Computed values

## Pt2Sn5 (R-3m)
HSE06 hybrid DFT results
remark: doubtful: it includes the strain energy of another functional's geometry
E_form: -0.38 eV/atom

## C15 TaV2 (Fd-3m)
OFR2 results
remark: doubtful: it includes the strain energy of another functional's geometry
E_form: -0.11 eV/atom

## TaPdTe2 (P21/c)
HSE06+D3(BJ) results
remark: doubtful: it includes the strain energy of another functional's geometry
E_form: -0.45 eV/atom

## Sb₅Se₅S₂ (C2/m, #12)
BEEF-vdW results
remark: doubtful: it includes the strain energy of another functional's geometry
E_form: -0.18 eV/atom

## Ta2Co2Al (P4/mbm)
DFT-LDA results
remark: doubtful: it includes the strain energy of another functional's geometry
E_form: -0.34 eV/atom

## Hf₄Se (I4̄2d, #122)
HSE06 hybrid DFT results
remark: doubtful: it includes the strain energy of another functional's geometry
E_form: -0.49 eV/atom

## NaO₃ (Imm2, #44)
DFT (PBEsol) results
E_form: -0.60 eV/atom

## Ba₂PbBr₃I₃ (P6̄2m, #189)
AM05 results
E_form: -1.85 eV/atom

## PtNb2S4Se2 (C2/m)
DFT-LDA results
E_form: -1.03 eV/atom

## Co₃NiGe₈ (C2, #5)
DFT (PBEsol) results
E_form: -0.23 eV/atom

## YbPb (P4/mmm, #123)
r2SCAN+SOC results
remark: doubtful: it includes the strain energy of another functional's geometry
E_form: -0.66 eV/atom
experiment: formation enthalpy = -116.9 kJ/mol, or -0.6058 eV/atom (298 K, Knudsen effusion mass spectrometry)

## ordered Mg₀.₅Hg₀.₅Se (Cm, #8)
DFT (PBEsol) results
E_form: -0.69 eV/atom